Calculated properties

According to DFT (PBEsol), GeN2Ti3 (P63/mmc, No. 194) (-0.75% biaxial strain in the (11-20) plane) has a volume of 11 Å³/atom.
According to DFT (r2SCAN), Ag2As2Ba (I4/mmm, No. 139) (+0.8% uniaxial strain along [001]) has a density of states within about 0.2 eV of the Fermi level of 0.347 states/eV per atom, an energy relative to the unstrained cell of 0.250 meV/atom and a uniaxial stress, positive in tension of 0.397 GPa.
At the DFT (r2SCAN) level, HfZrS2 (Pmma) shows a volume of 17 Å³/atom.
At the SevenNet-l3i5 (machine-learned potential) level, Ba3Bi2Li2NaSb (Cm, No. 8) shows a formation energy of -0.8 eV/atom.
Experiment gives CuFeO2 (R-3m) an ordered moment of 4.4 μB (for Fe, by neutron diffraction). At the LDA (VWN) level, CuFeO2 (P63/mmc, No. 194) (spins parallel) shows a largest spin moment on one atom of 0.990 μB.
At the DFT (PBEsol) level, Pb4Sc2Y (Immm, No. 71) shows a volume of 27 Å³/atom.
According to MACE-MPA-0+D3(BJ) (machine-learned potential), Br6Li2Sn (P-31m, No. 162) has a bulk modulus of 17 GPa.
According to SG4, BrNa6O5P (F-43m, No. 216) has a Poisson's ratio (Hill average) of 0.328, a longitudinal speed of sound in a polycrystal of 4.849 km/s, a transverse speed of sound in a polycrystal of 2.451 km/s and an elastic Debye temperature of 323.5 K.
At the SevenNet-0 (machine-learned potential) level, GaAlO3 (Cmcm) shows a volume of 9 Å³/atom.
At the DFT (r2SCAN) level, BaTa4C6 (P4/mmm) (-1% uniaxial strain along [110]) shows a lattice constant a of 4.271 Å, a lattice constant c of 9.125 Å, a density of 9.309 g/cm³, a mean distance to the nearest neighbour of 2.185 Å, a shortest distance from Ba to its first shell of neighbours of 2.994 Å and a longest distance from Ba to its first shell of neighbours of 3.228 Å.
According to DFT (PBEsol), HfGe2Si3N8 (Cc) (remark: without LO-TO splitting) has a highest zone-center phonon of 1006 cm-1.
At the DFT (LDA) level, CHf2N4 (P-3m1, No. 164) (+2% biaxial strain in the (0001) plane) shows an electron effective mass of 1.12 m_e.
In experiments on NiO (Fm-3m), the volume is 9.11 Å³/atom (diffraction). At the DFT (PBEsol) level, NiO (Fm-3m, No. 225) (spins alternating (111) planes) shows a volume of 9 Å³/atom.
At the DFT (r2SCAN) level, CF-type Al2CaO4 (at 12 GPa) shows a hole mass (harmonic mean over directions) of 1.367 m_e.
According to hybrid DFT (HSE06), Al3Co2Cu (I4/mmm, No. 139) has a volume of 12 Å³/atom.
At the TM level, CuNi2Ru3 (P3m1, No. 156) shows a density of states within about 0.2 eV of the Fermi level of 1.049 states/eV per atom.